Calculated properties

MACE-MPA-0 (machine-learned potential) predicts that tetragonal lead zirconium tantalum oxide Pb2ZrTaO6 (No. 123) has a volume of 14 Å³ per atom. MACE-MPA-0 (machine-learned potential) gives monoclinic In2GeSiO7 (No. 12) (C2/m-type order, 0% pairs of dissimilar atoms) a volume of 13 Å³ per atom. PET-MAD-S 1.6 (machine-learned potential) gives cubic Pb2ScSbS6 (No. 225) a volume of 24 Å³ per atom. DFT-r2SCAN predicts that orthorhombic GaAlIn2Sb3As (No. 38) has a volume of 30 Å³ per atom. SevenNet-0 (machine-learned potential) predicts that TiFeSb (F-43m) has a volume of 17 Å³ per atom. DFT (LDA) gives tetragonal indium aluminum nitride In5AlN6 (No. 115) (biaxial ε∥ = +0.75%, (001) plane) a volume of 14 Å³ per atom. DFT (LDA) gives hexagonal molybdenum nitride MoN (No. 194) (ε_[0001] = +1.6%, uniaxial) a volume of 10 Å³ per atom. Experiment gives unstrained MoN (P63mc) a volume of 10.01 Å³/atom (diffraction). SevenNet-0 (machine-learned potential) gives orthorhombic Pb3GeSn2 (No. 44) (remark: doubtful: it relaxed to a cell whose proportions differ from the given one's by over 8%) a volume of 38 Å³ per atom. DFT-PBEsol predicts that orthorhombic Sb2O5 (No. 65) has a volume of 14 Å³ per atom. In the lab, Sb2O5 (C2/c) shows a volume of 11.37 Å³/atom (diffraction). DFT-PBE predicts that monoclinic ZrHfSi2O8 (No. 6) has a volume of 11 Å³ per atom. rVV10 predicts that trigonal GeIn3SbSe7 (No. 156) (biaxial ε∥ = -1.5%, (0001) plane) has a volume of 26 Å³ per atom. PET-OMAD-S (machine-learned potential) gives cubic Nb-Sn compound Nb3Sn (No. 221) a volume of 18 Å³ per atom. In experiments on Nb3Sn (Pm-3n), the volume is 18.33 Å³/atom (diffraction).